At the GLLB-SC level, SnIBr2 [No. 12] shows a direction-averaged hole mass m_h (harmonic mean) of 2.923 m₀.

According to TASK, SrIn2O4 [No. 139] has a direction-averaged hole mass m_h (harmonic mean) of 1.758 m₀.

At the r2SCAN level, Ca3N2 [No. 194] shows a B_0 of 72 GPa.

At the HISS level, In4GaSb5 [I-4] shows a theoretical E_g (direct) of 0.786 eV and a direction-averaged hole mass m_h (harmonic mean) of 0.088 m₀. When Ga0.2In0.8Sb (alloy, F-43m) is measured, the band gap is 0.23 eV (polycrystal, 300 K, electrical and optical).

At the GW (G₀W₀@r2SCAN) level, C38H22 [No. 14] shows a theoretical E_g (direct) of 2.663 eV.

According to HISS, Sr4MgZn3Ge4 [No. 12] (remark: doubtful: it includes the strain energy of another functional's geometry) has a ΔE relative to the Imm2 configuration of -0.069 meV atom⁻¹.

At the AM05 level, Sc6WO12 [R-3] (+2% uniaxial strain along [1-100]) shows a theoretical energy band gap of 3.21 eV.

At the MACE-MPA-0 (machine-learned potential) level, CdIn2O4 [No. 111] shows a mean atomic volume of 18.1 Å3/atom. In the lab, CdIn2O4 (Fd-3m) shows a volume of 13.75 Å³/atom (diffraction).